DFT results

Ti3SnO8 [R-3, #148] by DFT (PBEsol) => volume 9.9 Å^3/atom
LaIr3Ge2 [P6/mmm], +1.5% uniaxial strain along [1-100] by DFT (PBEsol) => volume 17.6 Å^3/atom
Ga3PAs2 [P3m1, #156] by DFT (r2SCAN) => volume 22.1 Å^3/atom
Ag3In3Sn2 [Pmm2] by PET-OMAD-S (machine-learned potential) => volume 22.3 Å^3/atom
MgCdZnTe3 [P3m1, #156] by DFT (PBEsol) => volume 25.3 Å^3/atom
TiHfCN [P4/mmm, #123], (001) biaxial strain, ε = -2% by DFT (PBEsol) => volume 10.4 Å^3/atom
ordered Na0.5Li0.5S [P6_3/mmc, #194], (0001) biaxial strain, ε = +1.5% by DFT-LDA => volume 18.5 Å^3/atom
AlTaO4 [P-4m2] by MACE-MPA-0 (machine-learned potential) => volume 10.2 Å^3/atom [experiment: AlTaO4 (C2/m): volume = 11.73 Å³/atom (diffraction)]
Pt2Mo-type VNi2, at p = 3 GPa by DFT (PBE) => volume 11.3 Å^3/atom [experiment: VNi2 (Immm) at ambient pressure: volume = 11.57 Å³/atom (diffraction)]
BaPbO3 [Imma, #74], (001) biaxial strain, ε = +2.4% by PET-OMat-S (machine-learned potential) => volume 17.0 Å^3/atom [experiment: unstrained BaPbO3 (Imma): volume = 15.44 Å³/atom (diffraction)]
HfZr2GeO8 [Cm, #8] by DFT (PBE) => volume 13.6 Å^3/atom
Li4Hf2SiGeO10 [P-4m2, #115] by DFT (PBEsol) => volume 11.0 Å^3/atom
GaAl2SbAs2 [P3m1, #156] by TPSS => volume 25.4 Å^3/atom
CaCo6Sb3As [P-6m2] by DFT (PBE) => volume 15.4 Å^3/atom
Ga2AlAs3 [I-4m2, #119], (001) biaxial strain, ε = +3% by PET-MAD-S 1.6 (machine-learned potential) => volume 23.6 Å^3/atom
purple plague (AuAl2), at p = 16 GPa by PET-OMat-S (machine-learned potential) => volume 16.5 Å^3/atom [experiment: AuAl2 (Fm-3m) at ambient pressure: volume = 18.00 Å³/atom (diffraction)]
ordered Ta0.5Nb0.5O2 [Cmmm, #65] by DFT (PBE) => volume 12.0 Å^3/atom
SrSc2HfO6 [R32, #155], at p = 12 GPa by DFT (PBEsol) => volume 11.6 Å^3/atom
HAsTe3 [R-3, #148], at p = 1 GPa by PBE+D3(BJ) => volume 22.2 Å^3/atom
TiSnS4 [Imma, #74], uniaxial strain ε = +0.5% along [010] by SevenNet-l3i5 (machine-learned potential) => volume 22.6 Å^3/atom
CuAu-I ordered InGaAs2 [P-4m2] by DFT (PBEsol) => volume 25.5 Å^3/atom
HfW2TiO8 [P2/m, #10], (001) biaxial strain, ε = +2.4% by DFT (PBEsol) => volume 11.5 Å^3/atom
AuSn2 [Fm-3m, #225] by DFT (PBEsol) => volume 24.8 Å^3/atom [experiment: AuSn2 (Pbca): volume = 23.72 Å³/atom (diffraction)]
ordered AlTe0.5Se0.5 [R3m, #160] by PBE+D4 => volume 27.4 Å^3/atom